Ca3PbS4 (space group Cmmm) / HSE06 hybrid DFT / calculated band gap E_g 3.06 eV
TmHfN2 (space group #166), neutral vacant N site / r2SCAN meta-GGA (remark: 4f moments left out) / vacancy-induced change in total magnetic moment 0.00 μB
SrLa12Sn2TcO24 (space group #2) / r2SCAN meta-GGA / volumetric mass density 5.95 g/cm3 / energy above the convex hull of competing phases 92 meV atom⁻¹ / cohesive energy E_c 6.46 eV/atom
KAs(101) slab (space group #19) / r²SCAN+rVV10 / surface energy 0.30 J/m2
NaLiCdSiTe4 (space group I-4), (211) surface / r²SCAN+rVV10 / surface energy 0.40 J/m2
Tl4ScIn3S8 (space group Cc) / HSE06 hybrid DFT / calculated direct band gap 2.57 eV
Al13O20 (space group #12) / r2SCAN meta-GGA / ΔH_f -3.20 eV/atom
LuYO2(O2) (space group #8) / r2SCAN meta-GGA / volumetric mass density 7.26 g/cm3 / energy above the convex hull of competing phases 17 meV atom⁻¹ / cohesive energy E_c 6.51 eV/atom
ScTiW2 (space group #225) / r2SCAN meta-GGA / net spin moment 0.00 μB/atom
Ni5AlP (space group #123) / r2SCAN meta-GGA / B_0 199 GPa
LaCuAl3 (space group I4mm) / r2SCAN meta-GGA / average volume per atom 19.6 Å3/atom
Pt3BiSb2 (space group Cmcm), (010) surface / DFT (PBEsol) / surface energy 0.62 J/m2
Ta2NiAl3 (space group #166) / r²SCAN, from the Fermi surface / ⟨ω_p⟩ 3.53 eV
MnGa2Se4 (space group I-4) / r²SCAN+rVV10 / modulus of rigidity (G) 22 GPa / E 56 GPa
Ba6HfSn5O18 (space group #164) / the study of doping limits (r²SCAN, against HSE06's band edges) / p-type doping limit above the VBM 0.81 eV / n-type doping limit below the conduction band minimum -1.07 eV
K2MgSiO4 (space group Pca21) / r2SCAN meta-GGA / net spin moment 0.00 μB/atom
CsIr4Ga3 (space group #123) / r²SCAN+rVV10 (remark: the magnetic order is undecided) / maximum local magnetic moment 0.34 μB / magnetization 0.10 T / magnitude of the spin polarization at the Fermi level 34 % / energetic preference for ferromagnetism over the lowest-lying alternative ordering 0.0 meV per magnetic atom
Zr7Co4ZnAs8 (space group #156) / r2SCAN meta-GGA / average volume per atom 18.5 Å3/atom
Mn3Si2O(PO4)6(0001) slab (space group #148), on: anion / r²SCAN+U / E_ads(H) on an anion -3.34 eV
Sc4Ru3Ga (space group Im-3m), (100) surface / r2SCAN meta-GGA / WF 2.88 eV
HfTiO4 (space group Pca21) / r2SCAN meta-GGA / volumetric mass density 7.42 g/cm3 / energy above the convex hull of competing phases 14 meV atom⁻¹ / cohesive energy E_c 7.29 eV/atom; vs lab value: HfTiO4 (Pbcn): density 7.21 g/cm³
SrMg2F6 (space group #162) / r2SCAN meta-GGA / modulus of rigidity (G) 34 GPa / E 87 GPa
Sr4AcAsSe4 (space group #11), neutral vacant Se site / r²SCAN+rVV10 / vacancy-induced change in total magnetic moment 0.00 μB
NiSb2O6 (space group #136) / HSE06 hybrid DFT / calculated band gap E_g 2.97 eV; vs lab value: NiSb2O6 (tetragonal trirutile, P42/mnm): band gap 3.2 eV (powder, nanostructure, UV-vis absorption)